Calculated properties

According to r2SCAN+U, at the ground state's structure, Sr2MgBr6 (space group P2_1/c) has an estimated energy gap from the Eu²⁺ 5d level to the bottom of the conduction band of 1.17 eV.
At the PBE level, AcIr3In2 (space group P6/mmm) shows a magnetic moment of 0.00 μB per atom.
At the HSE06 level, Al2TeO6 (space group P-31m) shows a calculated E_gap of 3.67 eV.
According to r²SCAN, ErCo4B4 (space group P4_2/nmc) has a mean atomic volume of 9.5 Å³ per atom.
At the r²SCAN level, La2LuYO6 (space group P21/c) shows a mean atomic volume of 14.9 Å³ per atom.
According to our DFT code (rVV10), SiO2 with the CAN topology at 480 K and 3 bar (single-component SF6) has a diffusion barrier height of 0.787 RT.
At the r²SCAN level, the (101) surface of BaRhGe (space group Pnma) shows a surface energy σ of 0.65 J m⁻².
According to PBE, the (001) surface of CsThRu4As4 (space group P4/mmm) has a vacuum work function of 1.17 eV.
According to VASP (PBEsol with hybrid band edges), 4H-SiC with gallium doping of 10^17.4 cm⁻³ for a growth temperature of 1600 °C and an anion share of 1 (remark: in holes, at the solubility limit) has a doping limit in cm⁻³ (log10) of 15.26.
According to r²SCAN, Er2FeSi2 (space group C2/m) (remark: 4f moments left out) has a magnetic moment of 0.00 μB per atom.
At the r²SCAN level, the (112) surface of PrFeSi3 (space group I4mm) shows a surface energy σ of 1.20 J m⁻².
When NaYO2 (C2/c) is measured, the volume is 13.62 Å³/atom (diffraction). According to r²SCAN, NaYO2 (space group C2/m) has a mean atomic volume of 13.6 Å³ per atom.
At the PBE level, C15 LaIr2 (1 1 1) (differently terminated) shows a surface energy σ of 1.64 J m⁻².
At the r²SCAN level, DyNi2BeSi (space group I4mm) shows a mean atomic volume of 13.9 Å³ per atom.
At the DFT code (PBEsol) level, C: diamond with 1 N, 2 Si and 1 H added, and 4 C removed, in charge state −1, structure 63d8aa shows a relative energy (starting structure = 0) of -0.54 eV.
At the r²SCAN level, NiSbAs (space group Pca2_1) shows a formation energy of -0.19 eV per atom.
According to r2SCAN+D4, the (01-13) surface of Sc2HfO4I2 (space group P-3m1) has a surface energy σ of 0.28 J m⁻².
According to r2SCAN+rVV10, YCuTe2 (space group P3m1) has a density ρ of 6.09 g/cm³, a formation energy with respect to competing phases of 30 meV per atom and a cohesion energy of 4.40 eV per atom.
According to r²SCAN, YNbSi (space group I4/mmm) has a calculated E_gap of 0.00 eV.
At the r²SCAN level, MgMoO3 (0 0 1) (space group C2/m) shows a surface energy σ of 0.89 J m⁻².
At the r²SCAN level, AlSiS3 (space group R-3) shows a magnetic moment of 0.00 μB per atom.
At the r2SCAN+rVV10 level, VCl3 (space group R-3) shows a magnetic moment of 0.50 μB per atom.
At the r²SCAN level, CaRhGe (space group P4/nmm) shows a formation energy of -0.82 eV per atom.
At the PBE level, Y2RuPd (1 1 1) (space group Fm-3m) shows a vacuum work function of 3.27 eV.
At the HSE (33% exact exchange) defect energies in mass action level, a crystal of ZnTe with lithium doping of 10^16 per cm³, thermally annealed at 500 °C following 560 °C growth at anion share 1 under hydrogen at 10^−1 bar shows a common logarithm of the number of holes per cubic centimeter of 16.48.
At the Quantum ESPRESSO (B86bPBE-XDM) level, CH2Cl(CH3) shows a lattice energy of the crystal (U_L) of 37.9 kJ mol⁻¹, a molar volume V/n of 51.2 cm³/mol and a density ρ of 1.26 g/cm³.
According to HSE06, K2Au2ZrTe4 (space group C2) has a calculated minimum direct band gap of 1.78 eV.
At the HSE06 level, HgCd2Br4Cl2 (space group R-3m) shows a calculated E_gap of 3.15 eV.
According to VASP and PySCF (embedded CASSCF), Rb2NaScF6:Cr³⁺ at 3 GPa has a ⁴A_2g → ²E_g excitation energy of 2.443 eV, a vertical ⁴A_2 → ⁴T_2 transition energy of 1.803 eV and an E_em of 1.485 eV.
At the PBE level, LiLa3 (1 1 0) (space group Pm-3m) shows a vacuum work function of 2.87 eV.
According to r2SCAN+rVV10, IrB2 (space group C2/m) has a density ρ of 12.75 g/cm³, a cohesion energy of 6.75 eV per atom and a N(E_F) of 0.37 per eV per atom.
At the an estimate of the light of Eu²⁺ (r2SCAN+U ΔSCF and a learned potential's force constants for a structure that it relaxed and DFT didn't) level, CsKSi2H6 (space group R-3m) shows a predicted Stokes shift ΔS for Eu²⁺ of 0.52 eV and an estimated FWHM of the Eu²⁺ emission band at 300 K of 302 meV.